DFT results

crystal	symmetry	system	observed	method	remark	result
Ga2Al4P5As	P3m1	-	-	DFT (PBEsol)	-	cell volume per atom 21 Å3/atom
Ti2ReSSe5	Cm	-	-	rev-vdW-DF2	-	density of electronic states g(E) within roughly 0.2 eV on either side of the Fermi level 0.830 states/eV per atom
Sc2PSb	P6_3/mmc	-	-	DFT-LDA	-	density of electronic states g(E) within roughly 0.2 eV on either side of the Fermi level 0.346 states/eV per atom; G_VRH 41.45 GPa; VRH Young's modulus 107.9 GPa; second-order elastic constant C11 116.2 GPa; second-order elastic constant C12 59.48 GPa; second-order elastic constant C13 85.14 GPa
LiClF6	R-3	-	-	PBEsol+D3	doubtful: it relaxed to a cell whose proportions differ from the given one's by over 8%	formation energy per atom -1.2 eV/atom
AgSb2Br12	P-1	-	-	r2SCAN+D3(BJ)	-	unit-cell parameter a 6.758 angstrom; b-axis length 7.040 angstrom; unit-cell parameter c 11.25 angstrom; density 4.730 g/cm³; mean nearest-neighbor separation 2.566 angstrom; smallest first-neighbour distance of bromine 2.510 angstrom
Rb2UO4 (rubidium uranium oxide)	Cmmm	-	-	r2SCAN meta-GGA	doubtful	conduction-band effective mass 7.50 m_e
In8As7Sb	R3	-	-	r2SCAN meta-GGA	-	cell volume per atom 27 Å3/atom
Sr2CuPd3P4 (strontium copper palladium phosphide)	P-4m2	(001) in-plane biaxial strain of +3%	-	HSE06 hybrid DFT	doubtful	density of electronic states g(E) within roughly 0.2 eV on either side of the Fermi level 0.350 states/eV per atom
FeCoSi (iron cobalt silicide)	P3m1	(11-20) in-plane biaxial strain of -1%	-	MGGAC	-	density of electronic states g(E) within roughly 0.2 eV on either side of the Fermi level 0.236 states/eV per atom; spin polarization ratio near the Fermi energy 86.89 %; largest atomic spin magnetic moment 2.917 μB
V3Si2C2N3	R3m	-	-	DFT (PBEsol)	-	formation energy per atom -0.6 eV/atom
TiCo2Ni intermetallic	I-4m2	-	-	PBEsol+DMFT	-	long-time d-shell moment in the paramagnet (maximum over sites) 0.659 μB; largest instantaneous d-shell moment m_inst 1.620 μB; quasiparticle mass enhancement 1/Z 1.927
RbYS2	R-3m	-	volume 26.95 Å³/atom (302 K, diffraction)	DFT-LDA	-	cell volume per atom 25 Å3/atom